hybrid DFT (HSE06) gives orthorhombic Cs2CuNbS4 (Fddd) a theoretical least direct gap of 3.05 eV and a theoretical band gap with spin-orbit coupling of 2.66 eV. hybrid DFT (HSE06) predicts that pyrite-type MgSe2 (Pa-3) has a theoretical least direct gap of 2.87 eV and a theoretical band gap with spin-orbit coupling of 2.63 eV. hybrid DFT (HSE06) gives monoclinic Rb2CaPaSe4 (P2/m) a theoretical least direct gap of 2.22 eV. hybrid DFT (HSE06) predicts that Pu2Cl3F2 (C2/m) has a theoretical least direct gap of 0.38 eV. hybrid DFT (HSE06) gives triclinic C7H6FNS (P-1) a theoretical least direct gap of 3.20 eV and a theoretical band gap with spin-orbit coupling of 2.89 eV. DFT (r2SCAN) predicts that tetragonal KAgF4 (I4/mcm) has a theoretical least direct gap of 2.28 eV. hybrid DFT (HSE06) gives monoclinic SrAuTeO6 (C2) a theoretical least direct gap of 2.09 eV and a theoretical band gap with spin-orbit coupling of 1.96 eV. hybrid DFT (HSE06) gives tetragonal Pb3SnTe4 (P4/mmm) a theoretical least direct gap of 0.65 eV and a theoretical band gap with spin-orbit coupling of 0.00 eV. hybrid DFT (HSE06) gives rhombohedral K3Sc3PaS8 (R-3m) a theoretical least direct gap of 1.43 eV. hybrid DFT (HSE06) predicts that tetragonal BaScS2F (P4/mmm) has a theoretical least direct gap of 2.64 eV and a theoretical band gap with spin-orbit coupling of 2.26 eV. hybrid DFT (HSE06) predicts that monoclinic La4N2SeS2 (C2/m) has a theoretical least direct gap of 1.67 eV and a theoretical band gap with spin-orbit coupling of 1.66 eV. hybrid DFT (HSE06) gives monoclinic C4H7O2N (P2_1) a theoretical least direct gap of 6.52 eV and a theoretical band gap with spin-orbit coupling of 6.52 eV. hybrid DFT (HSE06) predicts that tetragonal Na5Nd4Si4O16F (I-4) (remark: 4f levels left out) has a theoretical least direct gap of 6.36 eV. hybrid DFT (HSE06) predicts that trigonal Rb3CrV2O8 (P-3m1) has a theoretical least direct gap of 4.28 eV. hybrid DFT (HSE06) predicts that orthorhombic Sr2SiS4 (Pnma) has a theoretical least direct gap of 4.01 eV and a theoretical band gap with spin-orbit coupling of 4.01 eV. Measurements on Sr2SiS4 (P21/m) find an optical gap of 4.35 eV (roughly, the onset of absorption, at an unstated temperature, by diffuse reflectance, on a powder). hybrid DFT (HSE06) gives triclinic C12H28O4P2Se4 (P-1) a theoretical least direct gap of 3.34 eV and a theoretical band gap with spin-orbit coupling of 3.31 eV. hybrid DFT (HSE06) predicts that monoclinic Ag2NpO2(PO4)2 (C2/m) has a theoretical least direct gap of 2.39 eV. hybrid DFT (HSE06) predicts that tetragonal SmOBr (P4/nmm) (remark: 4f levels left out) has a theoretical least direct gap of 5.59 eV. hybrid DFT (HSE06) gives rhombohedral ordered MgTe0.5Se0.5 (R-3m) a theoretical least direct gap of 2.10 eV, a theoretical band gap with spin-orbit coupling of 0.86 eV and a theoretical least direct gap with spin-orbit coupling of 1.85 eV. hybrid DFT (HSE06) predicts that C12H2AgBr2N4 (P-1) has a theoretical least direct gap of 0.66 eV and a theoretical band gap with spin-orbit coupling of 0.55 eV. hybrid DFT (HSE06) gives sillimanite (Al2SiO5) (Pnma) a theoretical least direct gap of 7.23 eV and a theoretical band gap with spin-orbit coupling of 7.07 eV. In experiments on Al2SiO5 (Pnma), the band gap is 9.1 eV (single crystal, XPS valence edge plus core-level electron energy loss onset). hybrid DFT (HSE06) predicts that NiMnTeO6 (P42nm) has a theoretical least direct gap of 1.81 eV and a theoretical band gap with spin-orbit coupling of 1.65 eV. r²SCAN+rVV10 gives tetragonal Hg2TaBr5 (I4mm) a theoretical least direct gap of 0.09 eV and a theoretical band gap with spin-orbit coupling of 0.00 eV. GW (G₀W₀@r²SCAN) predicts that half-Heusler TiPtSn (F-43m) has a theoretical least direct gap of 1.70 eV, a quasiparticle weight at valence top of 0.71, a quasiparticle weight at conduction bottom of 0.71, a theoretical band gap with spin-orbit coupling of 0.87 eV and a theoretical least direct gap with spin-orbit coupling of 1.61 eV. hybrid DFT (HSE06) gives orthorhombic K2CaTiO4 (Pmn2_1) a theoretical least direct gap of 5.08 eV and a theoretical band gap with spin-orbit coupling of 5.03 eV. hybrid DFT (HSE06) predicts that In2HfBr6 (R-3) has a theoretical least direct gap of 3.54 eV, a theoretical band gap with spin-orbit coupling of 3.30 eV and a theoretical least direct gap with spin-orbit coupling of 3.50 eV. r²SCAN+U predicts that orthorhombic CrPO4 (Pnma) has a theoretical least direct gap of 2.90 eV. r²SCAN+U gives marokite-type Mn3O4 a theoretical least direct gap of 1.30 eV. hybrid DFT (HSE06) gives orthorhombic ordered Sn0.75Ge0.25Se (Pmn2_1) a theoretical least direct gap of 0.48 eV, a theoretical band gap with spin-orbit coupling of 0.31 eV and a theoretical least direct gap with spin-orbit coupling of 0.31 eV. hybrid DFT (HSE06) gives monoclinic Ba3Se4I2 (C2/c) a theoretical least direct gap of 2.71 eV, a theoretical band gap with spin-orbit coupling of 2.49 eV and a theoretical least direct gap with spin-orbit coupling of 2.67 eV. DFT (r2SCAN) gives trigonal Ca3Rh2H12 (P-3m1) a theoretical least direct gap of 3.46 eV. hybrid DFT (HSE06) predicts that Ca2CuIrO6 (P-1) has a theoretical least direct gap of 1.83 eV.